Relaxed structures from a DFT study of Mn on Zr's site in ZrO2 (Pca21)

They can include metastable forms and reference structures, such as a clean host or a free molecule. Learned potentials proposed many of the starting structures, and made any amorphous part.

A periodic cell (MnO64Zr31, charge +3), relaxed in HSE06 with forces of up to 0.20 eV/Å left:
96
Lattice="10.5722 0 0 5.2861 -10.1442 0 5.2861 0 -10.1948" pbc="T T T"
Zr 16.034 -8.952 -10.165
Zr 13.382 -6.241 -10.168
Zr 10.75 -3.898 -10.18
Zr 15.982 -3.866 -10.188
Zr 18.558 -6.244 -10.089
Zr 8.127 -1.266 -10.146
Mn 11.062 -9.049 -10.027
O 20.183 -9.926 -9.091
O 14.757 -9.99 -8.887
O 11.978 -5.286 -8.865
O 17.273 -5.213 -8.886
O 14.63 -4.901 -8.901
O 9.328 -4.838 -8.898
O 12.122 -0.109 -8.905
O 6.825 -0.044 -8.944
O 11.254 -7.911 -8.46
O 16.619 -7.861 -8.43
O 13.889 -7.287 -8.385
O 8.708 -7.243 -8.374
O 11.334 -2.86 -8.437
O 6.047 -2.796 -8.435
O 8.671 -2.173 -8.363
O 13.965 -2.168 -8.39
Zr 5.134 -1.153 -7.678
Zr 13.187 -8.974 -7.552
Zr 18.368 -8.9 -7.631
Zr 15.683 -6.241 -7.605
Zr 10.35 -6.094 -7.567
Zr 7.741 -3.837 -7.627
Zr 13.063 -3.848 -7.612
Zr 10.478 -1.215 -7.629
O 14.471 -9.991 -6.355
O 9.148 -9.947 -6.421
O 6.47 -5.223 -6.353
O 9.11 -4.873 -6.351
O 11.8 -0.161 -6.362
O 6.518 -0.144 -6.409
O 11.757 -5.197 -6.315
O 14.397 -4.906 -6.342
O 7.169 -7.915 -5.86
O 12.475 -7.913 -5.861
O 9.824 -7.276 -5.857
O 15.101 -7.32 -5.874
O 7.183 -2.846 -5.852
O 12.482 -2.826 -5.854
O 4.555 -2.179 -5.866
O 9.859 -2.213 -5.863
Zr 10.731 -8.953 -5.104
Zr 16.016 -8.997 -5.15
Zr 8.064 -6.252 -5.098
Zr 13.356 -6.249 -5.074
Zr 5.428 -3.836 -5.1
Zr 8.097 -1.207 -5.089
Zr 13.391 -1.173 -5.093
Zr 10.731 -3.841 -5.023
O 14.677 -9.952 -3.852
O 9.364 -9.962 -3.809
O 6.68 -5.257 -3.806
O 12.026 -5.253 -3.773
O 9.355 -4.961 -3.81
O 14.629 -4.851 -3.807
O 6.718 -0.185 -3.837
O 12.007 -0.157 -3.769
O 8.675 -2.261 -3.367
O 6.089 -7.863 -3.299
O 11.263 -7.911 -3.321
O 8.484 -7.333 -3.281
O 14.05 -7.312 -3.282
O 6.01 -2.875 -3.298
O 11.301 -2.871 -3.264
O 3.356 -2.208 -3.31
Zr 13.031 -8.986 -2.563
Zr 5.092 -6.13 -2.585
Zr 7.787 -9.056 -2.468
Zr 10.407 -6.253 -2.515
Zr 7.769 -3.879 -2.546
Zr 13.033 -3.865 -2.524
Zr 5.117 -1.208 -2.549
Zr 10.353 -1.164 -2.521
O 8.928 -0.015 -1.429
O 9.104 -4.918 -1.262
O 6.388 -0.142 -1.261
O 9.072 -10.054 -1.236
O 6.465 -5.304 -1.232
O 11.724 -5.24 -1.236
O 3.828 -5.083 -1.238
O 1.051 -0.08 -1.188
O 12.573 -7.909 -0.767
O 9.801 -7.33 -0.775
O 7.189 -2.876 -0.777
O 4.53 -2.296 -0.777
O 9.825 -2.252 -0.781
O 4.775 -7.69 -0.736
O 1.913 -2.869 -0.743
O 7.174 -8.01 -0.569
Zr 8.087 -1.196 -0.02

A periodic cell (MnO64Zr31, charge -3, net moment 2 μB), relaxed in HSE06:
96
Lattice="10.5722 0 0 5.2861 -10.1442 0 5.2861 0 -10.1948" pbc="T T T"
Zr 10.729 -3.882 -10.192
Zr 16.031 -3.887 -10.182
Zr 8.098 -1.179 -10.159
Zr 13.408 -1.169 -10.179
O 14.658 -9.995 -8.933
O 19.832 -10.038 -8.888
O 11.999 -5.277 -8.909
O 17.291 -5.281 -8.92
O 9.361 -4.904 -8.932
O 14.649 -4.923 -8.925
O 11.962 -0.214 -8.945
O 6.785 -0.281 -8.802
O 16.566 -7.971 -8.399
O 8.646 -7.266 -8.389
O 13.917 -7.296 -8.411
O 5.993 -2.897 -8.368
O 11.29 -2.896 -8.369
O 13.946 -2.264 -8.397
O 8.68 -2.253 -8.349
O 11.286 -7.958 -7.935
Zr 18.372 -8.998 -7.721
Zr 15.693 -6.28 -7.671
Zr 10.403 -1.196 -7.655
Zr 5.133 -1.116 -7.707
Zr 12.989 -8.97 -7.645
Zr 10.384 -6.278 -7.589
Zr 7.753 -3.917 -7.649
Zr 13.053 -3.898 -7.644
O 14.432 -9.987 -6.398
O 9.157 -9.938 -6.37
O 6.46 -5.246 -6.367
O 14.419 -4.892 -6.383
O 11.811 -0.188 -6.403
O 11.776 -5.247 -6.339
O 9.099 -4.905 -6.346
O 6.494 -0.201 -6.317
O 7.239 -7.939 -5.918
O 15.129 -7.271 -5.89
O 7.225 -2.865 -5.831
O 12.512 -2.868 -5.83
O 4.569 -2.185 -5.841
O 9.874 -2.192 -5.817
O 12.571 -8.001 -5.651
O 9.853 -7.218 -5.704
Zr 16.046 -8.94 -5.158
Zr 10.744 -8.944 -5.102
Zr 13.382 -6.25 -5.092
Zr 10.742 -3.865 -5.06
Zr 5.456 -3.848 -5.109
Zr 8.101 -1.165 -5.097
Zr 13.401 -1.166 -5.099
Zr 8.049 -6.296 -5.039
O 9.386 -9.996 -3.851
O 14.641 -9.893 -3.861
O 11.981 -0.141 -3.858
O 12.009 -5.24 -3.808
O 6.752 -5.146 -3.822
O 9.376 -4.87 -3.8
O 14.656 -4.871 -3.839
O 6.729 -0.165 -3.806
O 6.05 -7.757 -3.523
O 13.913 -7.228 -3.287
O 6 -2.827 -3.288
O 11.307 -2.847 -3.28
O 3.352 -2.191 -3.28
O 8.65 -2.167 -3.296
O 11.258 -7.955 -3.229
O 8.617 -7.242 -3.235
Zr 13.045 -8.932 -2.57
Zr 5.115 -6.226 -2.564
Zr 7.646 -8.951 -2.468
Zr 10.379 -6.259 -2.541
Zr 13.026 -3.859 -2.527
Zr 7.781 -3.832 -2.534
Zr 5.116 -1.152 -2.547
Zr 10.416 -1.079 -2.518
O 14.366 -9.995 -1.31
O 9.172 -9.941 -1.269
O 11.766 -5.261 -1.275
O 6.483 -5.226 -1.277
O 3.854 -4.876 -1.281
O 9.121 -4.893 -1.268
O 6.496 -0.174 -1.282
O 1.358 -0.399 -1.231
O 4.528 -7.275 -0.872
Mn 5.484 -8.984 -0.841
O 12.484 -7.952 -0.728
O 7.151 -7.916 -0.736
O 9.839 -7.265 -0.72
O 1.96 -2.945 -0.675
O 7.208 -2.873 -0.722
O 4.578 -2.201 -0.735
O 9.86 -2.213 -0.74
Zr 10.722 -8.974 -0.023
Zr 8.071 -6.273 -0.005
Zr 13.438 -6.298 -0.017

A periodic cell (MnO64Zr31, charge -3, net moment 4 μB), relaxed in HSE06 with forces of up to 0.14 eV/Å left:
96
Lattice="10.5722 0 0 5.2861 -10.1442 0 5.2861 0 -10.1948" pbc="T T T"
Mn 10.715 -8.906 -10.153
Zr 16.037 -3.889 -10.191
O 11.974 -0.197 -8.953
O 14.641 -9.968 -8.93
O 19.875 -9.996 -8.917
O 12.005 -5.251 -8.92
O 17.292 -5.263 -8.91
O 9.365 -4.896 -8.924
O 14.653 -4.898 -8.919
O 6.749 -0.231 -8.846
O 16.565 -7.958 -8.396
O 8.64 -7.264 -8.385
O 13.925 -7.281 -8.404
O 5.992 -2.887 -8.369
O 11.288 -2.877 -8.385
O 8.661 -2.228 -8.365
O 13.931 -2.221 -8.381
O 11.297 -7.927 -8.22
Zr 13.009 -8.957 -7.653
Zr 18.349 -8.978 -7.705
Zr 15.692 -6.265 -7.666
Zr 5.128 -1.153 -7.685
Zr 10.395 -1.189 -7.666
Zr 10.397 -6.268 -7.628
Zr 7.756 -3.898 -7.643
Zr 13.05 -3.888 -7.649
O 9.137 -9.955 -6.379
O 14.422 -9.985 -6.395
O 6.459 -5.243 -6.367
O 11.767 -5.238 -6.359
O 9.102 -4.908 -6.354
O 14.407 -4.9 -6.378
O 11.794 -0.176 -6.421
O 6.479 -0.177 -6.339
O 7.225 -7.938 -5.895
O 15.128 -7.278 -5.878
O 4.579 -2.201 -5.852
O 12.523 -7.96 -5.773
O 9.864 -7.259 -5.791
O 7.224 -2.863 -5.837
O 12.511 -2.866 -5.836
O 9.872 -2.201 -5.846
Zr 10.733 -8.957 -5.085
Zr 16.036 -8.95 -5.144
Zr 8.079 -6.291 -5.055
Zr 13.381 -6.254 -5.094
Zr 5.454 -3.871 -5.094
Zr 10.744 -3.864 -5.064
Zr 8.108 -1.179 -5.095
Zr 13.395 -1.17 -5.102
O 14.644 -9.91 -3.862
O 11.989 -0.189 -3.891
O 9.387 -10.008 -3.849
O 6.763 -5.18 -3.83
O 12.014 -5.249 -3.82
O 9.387 -4.886 -3.812
O 14.669 -4.902 -3.833
O 6.738 -0.172 -3.816
O 5.997 -7.848 -3.43
O 11.273 -7.96 -3.263
O 8.639 -7.26 -3.279
O 13.904 -7.252 -3.291
O 11.303 -2.863 -3.28
O 6.005 -2.844 -3.294
O 3.362 -2.207 -3.289
O 8.654 -2.193 -3.32
Zr 13.077 -8.962 -2.551
Zr 7.639 -8.986 -2.474
Zr 5.11 -6.274 -2.518
Zr 10.388 -6.279 -2.549
Zr 7.787 -3.851 -2.55
Zr 13.028 -3.866 -2.536
Zr 5.121 -1.164 -2.55
Zr 10.451 -1.082 -2.508
O 14.371 -10.037 -1.336
O 9.193 -9.949 -1.274
O 11.778 -5.274 -1.275
O 6.484 -5.217 -1.282
O 9.127 -4.9 -1.277
O 3.853 -4.848 -1.28
O 1.349 -0.367 -1.255
O 6.498 -0.181 -1.286
O 7.19 -7.881 -0.786
O 4.51 -7.218 -0.799
O 12.496 -7.963 -0.726
O 9.867 -7.259 -0.725
O 1.952 -2.934 -0.692
O 7.209 -2.866 -0.738
O 4.575 -2.197 -0.739
O 9.857 -2.229 -0.719
Zr 10.728 -8.968 -0.028
Zr 8.072 -6.274 -0.015
Zr 13.414 -6.273 -0.026
Zr 5.441 -3.882 -0.009
Zr 2.803 -1.16 0
Zr 8.117 -1.175 -0.016

A periodic cell (MnO64Zr31, charge +3, net moment 2 μB), relaxed in HSE06 with forces of up to 0.19 eV/Å left:
96
Lattice="10.5722 0 0 5.2861 -10.1442 0 5.2861 0 -10.1948" pbc="T T T"
Zr 16.021 -8.947 -10.164
Zr 13.392 -6.233 -10.172
Zr 10.749 -3.909 -10.192
Zr 8.113 -1.253 -10.163
Zr 18.559 -6.271 -10.08
Mn 11.065 -9.04 -10.013
O 20.197 -9.942 -9.095
O 14.76 -9.995 -8.891
O 11.976 -5.284 -8.878
O 17.274 -5.216 -8.885
O 14.632 -4.893 -8.897
O 9.327 -4.841 -8.892
O 12.116 -0.114 -8.899
O 6.838 -0.032 -8.938
O 11.252 -7.91 -8.472
O 16.616 -7.856 -8.426
O 8.714 -7.257 -8.368
O 13.886 -7.292 -8.39
O 11.328 -2.861 -8.441
O 6.047 -2.794 -8.443
O 8.672 -2.174 -8.377
O 13.965 -2.168 -8.39
Zr 5.144 -1.156 -7.668
Zr 18.35 -8.901 -7.618
Zr 15.682 -6.231 -7.599
Zr 10.346 -6.108 -7.587
Zr 13.068 -3.857 -7.626
Zr 7.738 -3.829 -7.63
Zr 10.478 -1.21 -7.62
Zr 13.199 -8.977 -7.537
O 9.152 -9.946 -6.432
O 6.467 -5.22 -6.35
O 6.519 -0.145 -6.402
O 14.468 -10.004 -6.347
O 11.758 -5.21 -6.343
O 9.12 -4.877 -6.347
O 14.391 -4.896 -6.333
O 11.8 -0.149 -6.341
O 7.192 -7.908 -5.86
O 12.481 -7.919 -5.86
O 9.841 -7.269 -5.865
O 15.104 -7.312 -5.868
O 7.181 -2.844 -5.854
O 12.45 -2.824 -5.865
O 4.543 -2.184 -5.86
O 9.845 -2.228 -5.869
Zr 10.727 -8.955 -5.109
Zr 16.03 -8.955 -5.081
Zr 8.085 -6.272 -5.06
Zr 13.368 -6.26 -5.057
Zr 10.719 -3.888 -5.121
Zr 5.432 -3.845 -5.086
Zr 8.091 -1.206 -5.085
Zr 13.377 -1.167 -5.12
O 9.332 -9.977 -3.831
O 14.609 -9.926 -3.849
O 6.736 -5.236 -3.799
O 12.043 -5.191 -3.788
O 9.409 -4.899 -3.804
O 14.693 -4.908 -3.788
O 6.69 -0.193 -3.836
O 11.977 -0.207 -3.75
O 8.723 -2.258 -3.354
O 6.039 -7.933 -3.322
O 11.279 -7.912 -3.338
O 8.623 -7.287 -3.264
O 13.967 -7.28 -3.272
O 6.001 -2.846 -3.296
O 11.354 -2.797 -3.265
O 3.264 -2.274 -3.342
Zr 12.999 -8.956 -2.583
Zr 5.173 -6.269 -2.612
Zr 7.742 -8.967 -2.511
Zr 10.404 -6.267 -2.532
Zr 13.143 -3.977 -2.456
Zr 7.772 -3.871 -2.538
Zr 5.086 -1.181 -2.546
Zr 10.298 -1.039 -2.485
O 14.188 -10.122 -1.401
O 9.036 -10.044 -1.263
O 9.117 -4.907 -1.262
O 6.359 -0.155 -1.262
O 6.476 -5.31 -1.244
O 11.746 -5.24 -1.243
O 3.858 -5.139 -1.22
O 1.04 -0.067 -1.161
O 12.551 -7.919 -0.76
O 9.814 -7.312 -0.76
O 7.186 -2.877 -0.768
O 4.503 -2.324 -0.823
O 9.823 -2.248 -0.804
O 4.742 -7.705 -0.696
O 1.922 -2.886 -0.742
O 7.167 -7.984 -0.597
Zr 10.71 -3.862 -0.002
Zr 8.079 -1.202 0

A periodic cell (MnO64Zr31, charge -3, net moment 4 μB), relaxed in HSE06 with forces of up to 0.14 eV/Å left:
96
Lattice="10.5722 0 0 5.2861 -10.1442 0 5.2861 0 -10.1948" pbc="T T T"
Zr 10.726 -3.874 -10.194
Zr 16.039 -3.884 -10.183
Mn 10.738 -8.87 -10.115
O 14.635 -9.97 -8.93
O 19.874 -9.988 -8.919
O 12.007 -5.258 -8.906
O 17.295 -5.256 -8.893
O 9.369 -4.896 -8.92
O 14.658 -4.897 -8.913
O 11.977 -0.198 -8.928
O 6.745 -0.221 -8.849
O 16.575 -7.955 -8.377
O 8.645 -7.264 -8.359
O 13.942 -7.282 -8.398
O 5.995 -2.877 -8.37
O 11.288 -2.88 -8.382
O 8.648 -2.216 -8.375
O 13.938 -2.22 -8.386
O 11.315 -7.923 -8.207
Zr 18.349 -8.98 -7.679
Zr 13.053 -3.884 -7.651
Zr 10.392 -1.188 -7.662
Zr 5.121 -1.145 -7.683
Zr 13.026 -8.952 -7.643
Zr 10.406 -6.259 -7.622
Zr 15.702 -6.253 -7.65
Zr 7.758 -3.886 -7.634
O 9.151 -9.956 -6.375
O 14.441 -9.967 -6.383
O 9.13 -4.898 -6.354
O 14.421 -4.898 -6.373
O 11.799 -0.193 -6.389
O 6.5 -5.28 -6.34
O 11.783 -5.242 -6.349
O 6.492 -0.181 -6.338
O 15.152 -7.274 -5.852
O 9.866 -2.208 -5.853
O 7.232 -7.951 -5.849
O 12.533 -7.962 -5.768
O 9.872 -7.258 -5.782
O 7.219 -2.873 -5.832
O 12.506 -2.868 -5.838
O 4.57 -2.199 -5.837
Zr 10.75 -8.954 -5.073
Zr 16.042 -8.961 -5.124
Zr 8.091 -6.268 -5.072
Zr 13.393 -6.255 -5.087
Zr 5.462 -3.878 -5.089
Zr 10.742 -3.874 -5.077
Zr 8.105 -1.178 -5.099
Zr 13.395 -1.177 -5.102
O 14.662 -9.955 -3.852
O 12.009 -0.156 -3.857
O 9.371 -9.982 -3.832
O 12.005 -5.272 -3.802
O 6.749 -5.225 -3.804
O 9.379 -4.897 -3.816
O 14.658 -4.909 -3.825
O 6.727 -0.193 -3.798
O 11.277 -7.959 -3.26
O 6 -7.922 -3.332
O 8.648 -7.274 -3.271
O 13.922 -7.275 -3.29
O 5.994 -2.868 -3.282
O 11.283 -2.865 -3.287
O 3.349 -2.194 -3.284
O 8.644 -2.217 -3.326
Zr 7.721 -8.962 -2.508
Zr 13.059 -8.966 -2.538
Zr 5.11 -6.279 -2.506
Zr 10.406 -6.26 -2.542
Zr 7.771 -3.865 -2.54
Zr 13.037 -3.88 -2.539
Zr 5.114 -1.18 -2.538
Zr 10.421 -1.147 -2.523
O 14.331 -10.08 -1.358
O 9.156 -9.936 -1.272
O 6.485 -5.229 -1.259
O 3.852 -4.855 -1.271
O 9.133 -4.899 -1.276
O 1.293 -0.28 -1.309
O 6.463 -0.168 -1.262
O 11.791 -5.277 -1.25
O 7.24 -7.889 -0.793
O 4.514 -7.216 -0.782
O 9.849 -2.236 -0.753
O 12.501 -7.965 -0.716
O 9.881 -7.256 -0.722
O 1.931 -2.902 -0.714
O 7.201 -2.862 -0.741
O 4.563 -2.186 -0.73
Zr 10.725 -8.958 -0.001
Zr 8.083 -6.267 -0.01
Zr 13.415 -6.271 -0.007
Zr 2.77 -1.155 -0.007
Zr 8.101 -1.169 -0.005

A periodic cell (MnO64Zr31, charge +1, net moment 2 μB), relaxed in HSE06 with forces of up to 0.16 eV/Å left:
96
Lattice="10.5722 0 0 5.2861 -10.1442 0 5.2861 0 -10.1948" pbc="T T T"
Zr 16.02 -8.944 -10.161
Zr 10.737 -3.9 -10.181
Zr 15.993 -3.869 -10.189
Zr 8.098 -1.225 -10.175
Zr 13.378 -6.234 -10.148
Zr 18.582 -6.243 -10.098
Mn 11.042 -8.987 -9.937
O 20.135 -9.927 -9.079
O 14.721 -9.976 -8.911
O 12.017 -5.229 -8.878
O 17.295 -5.202 -8.882
O 9.374 -4.883 -8.896
O 14.655 -4.883 -8.896
O 6.795 -0.059 -8.932
O 12.092 -0.115 -8.897
O 11.276 -7.942 -8.386
O 16.604 -7.872 -8.418
O 13.948 -7.252 -8.359
O 6.04 -2.8 -8.428
O 11.316 -2.827 -8.432
O 8.658 -2.18 -8.387
O 13.956 -2.162 -8.387
O 8.653 -7.228 -8.344
Zr 5.133 -1.149 -7.678
Zr 13.111 -8.911 -7.587
Zr 18.356 -8.901 -7.629
Zr 10.401 -6.228 -7.596
Zr 15.695 -6.234 -7.601
Zr 7.772 -3.849 -7.606
Zr 13.051 -3.84 -7.617
Zr 10.447 -1.177 -7.626
O 9.134 -9.952 -6.418
O 14.435 -9.959 -6.368
O 6.502 -0.153 -6.388
O 6.469 -5.209 -6.344
O 11.757 -5.212 -6.332
O 9.112 -4.899 -6.345
O 14.395 -4.884 -6.347
O 11.78 -0.15 -6.338
O 7.194 -7.913 -5.855
O 12.471 -2.829 -5.852
O 4.551 -2.178 -5.864
O 9.84 -2.213 -5.877
O 12.481 -7.911 -5.841
O 9.838 -7.274 -5.821
O 15.125 -7.272 -5.832
O 7.188 -2.841 -5.85
Zr 10.72 -8.965 -5.094
Zr 16.017 -8.946 -5.076
Zr 8.081 -6.26 -5.067
Zr 13.362 -6.241 -5.067
Zr 5.429 -3.834 -5.089
Zr 8.096 -1.178 -5.099
Zr 13.372 -1.165 -5.093
Zr 10.72 -3.852 -5.046
O 14.647 -9.969 -3.852
O 9.348 -9.966 -3.83
O 6.705 -5.238 -3.799
O 12.016 -5.239 -3.786
O 9.364 -4.923 -3.803
O 14.653 -4.886 -3.811
O 6.702 -0.188 -3.832
O 12.004 -0.174 -3.756
O 8.66 -2.252 -3.359
O 6.01 -7.914 -3.301
O 11.268 -7.931 -3.303
O 13.961 -7.287 -3.27
O 5.997 -2.862 -3.29
O 11.292 -2.865 -3.27
O 3.351 -2.228 -3.324
O 8.605 -7.283 -3.244
Zr 13.022 -8.973 -2.568
Zr 5.138 -6.233 -2.615
Zr 7.705 -8.955 -2.487
Zr 10.385 -6.273 -2.528
Zr 7.767 -3.866 -2.542
Zr 13.038 -3.886 -2.522
Zr 5.085 -1.189 -2.548
Zr 10.36 -1.152 -2.505
O 8.912 -0.014 -1.423
O 9.035 -10.032 -1.273
O 9.093 -4.915 -1.254
O 6.365 -0.143 -1.254
O 6.447 -5.321 -1.229
O 11.73 -5.244 -1.232
O 3.829 -5.084 -1.247
O 1.033 -0.064 -1.168
O 1.906 -2.856 -0.762
O 7.183 -2.875 -0.767
O 4.515 -2.281 -0.78
O 9.817 -2.252 -0.768
O 12.577 -7.921 -0.748
O 9.818 -7.308 -0.742
O 7.176 -7.995 -0.57
O 4.716 -7.645 -0.631
Zr 8.075 -1.187 -0.015

A periodic cell (MnO64Zr31, charge +3), relaxed in DD-RSH-CAM with forces of up to 0.14 eV/Å left:
96
Lattice="10.5722 0 0 5.2861 -10.1442 0 5.2861 0 -10.1948" pbc="T T T"
Zr 10.736 -3.954 -10.177
Zr 15.982 -3.854 -10.178
Zr 16.061 -8.913 -10.113
Zr 13.398 -6.257 -10.131
Zr 18.506 -6.229 -10.064
Zr 8.18 -1.301 -10.074
Mn 10.924 -8.908 -10.035
O 20.431 -9.902 -9.264
O 14.845 -10.044 -8.888
O 12.021 -5.255 -8.854
O 17.286 -5.182 -8.858
O 9.37 -4.908 -8.887
O 14.653 -4.889 -8.893
O 6.92 -0.16 -8.865
O 12.246 -0.027 -8.868
O 11.356 -7.988 -8.662
O 11.403 -2.781 -8.521
O 16.65 -7.79 -8.433
O 8.74 -7.304 -8.438
O 14.001 -7.309 -8.409
O 6.09 -2.811 -8.44
O 8.772 -2.261 -8.364
O 14.037 -2.142 -8.438
Zr 13.182 -8.981 -7.614
Zr 10.384 -6.179 -7.563
Zr 15.662 -6.211 -7.567
Zr 7.771 -3.851 -7.58
Zr 13.068 -3.815 -7.62
Zr 5.224 -1.21 -7.631
Zr 18.301 -8.8 -7.51
Zr 10.516 -1.223 -7.549
O 9.145 -9.963 -6.516
O 14.424 -9.985 -6.352
O 9.115 -4.929 -6.36
O 6.503 -0.129 -6.358
O 6.451 -5.183 -6.327
O 11.727 -5.154 -6.322
O 14.356 -4.9 -6.344
O 11.758 -0.088 -6.269
O 12.402 -7.836 -6.014
O 9.771 -7.317 -5.916
O 7.174 -2.812 -5.876
O 12.441 -2.744 -5.935
O 4.546 -2.185 -5.897
O 9.831 -2.223 -5.86
O 7.129 -7.857 -5.803
O 15.085 -7.294 -5.84
Zr 10.73 -8.944 -5.112
Zr 13.328 -6.26 -5.074
Zr 5.418 -3.814 -5.071
Zr 8.078 -1.174 -5.082
Zr 13.37 -1.141 -5.089
Zr 15.975 -8.924 -4.994
Zr 8.091 -6.237 -5.046
Zr 10.74 -3.828 -5.015
O 9.358 -9.965 -3.866
O 14.635 -9.992 -3.832
O 6.713 -5.232 -3.795
O 12.045 -5.21 -3.77
O 9.382 -4.934 -3.809
O 14.659 -4.883 -3.818
O 6.705 -0.164 -3.817
O 12.007 -0.17 -3.665
O 11.31 -7.876 -3.398
O 3.376 -2.26 -3.398
O 8.692 -2.283 -3.373
O 8.645 -7.296 -3.296
O 13.986 -7.323 -3.325
O 11.312 -2.852 -3.278
O 6.029 -2.845 -3.319
O 6.016 -7.906 -3.231
Zr 5.131 -6.192 -2.659
Zr 13.001 -8.964 -2.552
Zr 7.768 -8.923 -2.491
Zr 10.41 -6.266 -2.524
Zr 7.77 -3.896 -2.545
Zr 13.046 -3.858 -2.505
Zr 5.057 -1.204 -2.545
Zr 10.288 -1.198 -2.514
O 8.795 -0.113 -1.439
O 9.088 -4.936 -1.252
O 3.646 -0.011 -1.296
O 6.437 -5.357 -1.229
O 3.81 -5.193 -1.241
O 11.711 -5.205 -1.212
O 6.281 -0.138 -1.221
O 6.145 -10 -1.05
O 12.552 -7.889 -0.785
O 9.815 -7.356 -0.806
O 7.164 -2.913 -0.809
O 1.875 -2.797 -0.783
O 4.506 -2.399 -0.843
O 9.807 -2.244 -0.775
O 7.282 -8.061 -0.56
O 4.767 -7.909 -0.617
Zr 7.991 -1.273 -0.021

A periodic cell (MnO64Zr31, charge +3), relaxed in DD-RSH-CAM with forces of up to 0.24 eV/Å left:
96
Lattice="10.5722 0 0 5.2861 -10.1442 0 5.2861 0 -10.1948" pbc="T T T"
Zr 13.396 -6.257 -10.183
Zr 10.762 -3.919 -10.19
Zr 16.011 -3.872 -10.181
Zr 13.35 -1.195 -10.188
Zr 16.033 -8.914 -10.122
Zr 18.563 -6.238 -10.089
Zr 8.155 -1.312 -10.1
Mn 11.042 -9.053 -9.94
O 20.2 -9.928 -9.037
O 14.804 -10.028 -8.901
O 11.988 -5.29 -8.876
O 17.282 -5.184 -8.885
O 14.643 -4.925 -8.917
O 9.34 -4.83 -8.905
O 12.165 -0.086 -8.869
O 6.868 -0.005 -8.917
O 11.271 -7.885 -8.452
O 6.085 -2.757 -8.473
O 11.352 -2.841 -8.469
O 16.633 -7.826 -8.44
O 13.912 -7.323 -8.448
O 8.706 -7.234 -8.383
O 13.999 -2.2 -8.425
O 8.71 -2.188 -8.332
Zr 18.376 -8.866 -7.586
Zr 15.682 -6.223 -7.592
Zr 10.338 -6.074 -7.561
Zr 7.737 -3.827 -7.61
Zr 13.056 -3.849 -7.618
Zr 5.131 -1.182 -7.632
Zr 10.507 -1.213 -7.581
Zr 13.218 -8.962 -7.521
O 9.129 -9.967 -6.407
O 14.454 -10.009 -6.358
O 6.438 -5.188 -6.351
O 9.09 -4.881 -6.358
O 6.503 -0.125 -6.395
O 11.734 -5.162 -6.317
O 14.367 -4.914 -6.349
O 11.777 -0.113 -6.293
O 7.18 -7.874 -5.866
O 12.472 -7.896 -5.885
O 9.826 -7.285 -5.905
O 15.086 -7.328 -5.907
O 7.159 -2.823 -5.869
O 12.457 -2.773 -5.917
O 4.529 -2.197 -5.879
O 9.844 -2.212 -5.845
Zr 10.733 -8.934 -5.099
Zr 16.02 -8.925 -5.051
Zr 13.357 -6.257 -5.056
Zr 8.08 -6.237 -5.086
Zr 5.418 -3.827 -5.064
Zr 8.067 -1.187 -5.099
Zr 13.366 -1.167 -5.073
Zr 10.737 -3.823 -5.019
O 14.641 -9.978 -3.877
O 9.361 -9.95 -3.824
O 6.726 -5.236 -3.805
O 12.053 -5.223 -3.774
O 9.39 -4.926 -3.817
O 14.681 -4.92 -3.813
O 6.705 -0.178 -3.825
O 12.015 -0.159 -3.674
O 11.305 -7.888 -3.36
O 3.388 -2.266 -3.369
O 8.676 -2.28 -3.382
O 6.073 -7.897 -3.324
O 8.675 -7.277 -3.339
O 14.005 -7.325 -3.315
O 6.016 -2.854 -3.295
O 11.328 -2.858 -3.283
Zr 13.009 -8.966 -2.561
Zr 7.83 -8.887 -2.578
Zr 5.146 -6.253 -2.624
Zr 10.288 -1.207 -2.609
Zr 10.429 -6.245 -2.546
Zr 7.762 -3.892 -2.547
Zr 13.076 -3.888 -2.505
Zr 5.075 -1.196 -2.536
O 8.855 -0.06 -1.445
O 8.887 -10.129 -1.295
O 3.839 -5.136 -1.252
O 9.114 -4.91 -1.261
O 6.479 -5.325 -1.247
O 11.727 -5.235 -1.228
O 6.296 -0.109 -1.238
O 0.842 -0.251 -1.001
O 12.563 -7.893 -0.771
O 9.762 -7.368 -0.83
O 7.215 -2.871 -0.784
O 4.533 -2.325 -0.789
O 9.9 -2.183 -0.773
O 4.73 -7.736 -0.666
O 1.943 -2.895 -0.747
O 7.123 -8.074 -0.645
